DFT results

[DFT (PBEsol)] Fe6CoNi5 (space group P4/mmm): volume = 10.8 Å³/atom
[SevenNet-0+D3(BJ) (machine-learned potential)] CuSe₂O₅ (space group C2/c, no. 15), -1.5% (010) biaxial strain (remark: not the ground state): volume = 13.3 Å³/atom [measured: unstrained CuSe2O5 (C2/c): volume 13.97 Å³/atom (292 K, diffraction)]
[rev-vdW-DF2] Sc₃InN₄ (space group C2/m, no. 12): volume = 11.8 Å³/atom
[DFT (PBE)] HfV₃Si₄ (space group Pmm2, no. 25), -2% (100) biaxial strain: volume = 14.3 Å³/atom
[SevenNet-l3i5 (machine-learned potential)] ZnSiAsSb (space group R3m, no. 160), -1% (0001) biaxial strain: volume = 24.9 Å³/atom
[DFT (PBEsol)] Ag₃NO₄ (space group P4̄3n, no. 218): volume = 12.4 Å³/atom
[GFN1-xTB (tight binding)] Ga3AlP4 (space group Amm2): volume = 22.2 Å³/atom
[DFT (PBEsol)] MgZnGe₂O₆ (space group Cm, no. 8): volume = 10.8 Å³/atom